First-principles data

Crystal, Space group, System, Theory, Remark, Result, measured
Sc2AlGaN4, Pm, "superlattice, 1/1 stacking", GGA-PBEsol, -, mean electronic relative permittivity 6.205; onset of strong absorption (10 per μm) 3.700 eV; reflectance at 589 nm 21.28 %; refractive index at 589 nm 2.712; extinction coefficient at 589 nm 0.000; refractive index at 193 nm 2.243, -
CrGeO2, R-3m, -, r2SCAN meta-GGA, -, energy of formation -1.71 eV/atom, -
Ba2Cu3, R-3m, -, PET-OMat-S (machine-learned potential), -, volume 29.1 Å³/atom, -
Cr4BC, P4/nbm, 1 + 1 superlattice, r2SCAN meta-GGA, -, density 7.098 g/cm³; mean distance to the nearest neighbour 2.140 Å; lattice constant a 5.033 Å; lattice constant c 4.263 Å; mean distance from B to its 10 nearest neighbours 2.158 Å; mean distance from C to its 10 nearest neighbours 2.142 Å, -
MgCoPtSi2, C2/m, "superlattice, 1/1 stacking", GGA-PBEsol, -, energy of formation -0.51 eV/atom, -
AgInSTe, R3m, -, HSE06 hybrid DFT, -, calculated band gap 0.00 eV, -
Mn4FeCoGe2, P-4m2, "superlattice, 1/1 stacking", optB86b-vdW, "doubtful: the average over energy may be far from the value at the Fermi level itself, and can even change the other way", spin polarisation near the Fermi level 59.00 %, -
CoIrAl2, P4/mmm, "superlattice, 4/4 stacking", GGA-PBEsol, -, volume 12.4 Å³/atom, -
HfV2P, Cmcm, -, r2SCAN meta-GGA, -, volume 14.8 Å³/atom, -
Ga4TeSeS2, P3m1, "superlattice, 1/1 stacking", optPBE-vdW, doubtful: it includes the strain energy of another functional's geometry, energy of formation -0.55 eV/atom, -
Al2Te3, I41md, -, mBJ, -, hole mass (harmonic mean over directions) 0.534 m_e, -
ErIrGe3, I4mm, -, MACE-MPA-0 (machine-learned potential), -, shear modulus (Hill average) 28.31 GPa; Young's modulus (Hill average) 78.41 GPa; elastic constant C11 150.7 GPa; elastic constant C12 90.75 GPa; elastic constant C13 86.81 GPa; elastic constant C33 196.8 GPa, -
Ti4Mn3Rh, P4/mmm, -, OFR2, -, density of states within about 0.4 eV of the Fermi level 0.877 states/eV per atom, -
CsKRbAu3As2, R3m, 1 + 1 superlattice, OFR2, -, hole mass (harmonic mean over directions) 0.592 m_e, -
TiSnS4, C2/m, -, r2SCAN+D3(BJ), -, energy of formation -1.01 eV/atom, -
Cr2As, Fm-3m, -, PBEsol+SOC, not the ground state, "density of states within about 0.4 eV of the Fermi level 1.304 states/eV per atom; largest spin moment on one atom 1.903 μB; largest orbital moment on one atom, in size 0.008 μB", "Cr2As (Cu2Sb type, P4/nmm): ordered moment 0.4 μB (for Cr, M(I) site)"
HfRu2Cu, P4/mmm, -, PET-OMAD-S (machine-learned potential), -, volume 14.3 Å³/atom, -
Ta2Nb2C3, R-3m, "superlattice, 2/2 stacking", HSE06 hybrid DFT, -, calculated band gap 0.00 eV, -
NiAs-type IrSn, P6_3/mmc, -, HSE06 hybrid DFT, doubtful: it includes the strain energy of another functional's geometry, energy of formation -0.35 eV/atom, -
Si, P4_32_12, -, Tersoff (force field), -, volume 19.1 Å³/atom, Si (Fd-3m): volume 20.02 Å³/atom (diffraction)
CuAgAlFeS4, P2, 2 + 2 superlattice, GGA-PBEsol, not the ground state, net moment 0.56 μB/atom, -
NbMoSe4, R3m, "superlattice, 1/1 stacking", r2SCAN+D3(BJ), -, energy of formation -0.86 eV/atom, -
CrTi2HfN4, Cm, -, MS-B86bl, -, density of states within about 0.4 eV of the Fermi level 0.291 states/eV per atom; spin polarisation near the Fermi level -28.60 %; largest spin moment on one atom 1.621 μB, -
TiCrMo2C2N2, P3m1, "superlattice, 1/1 stacking", GGA-PBEsol, -, energy of formation -0.50 eV/atom, -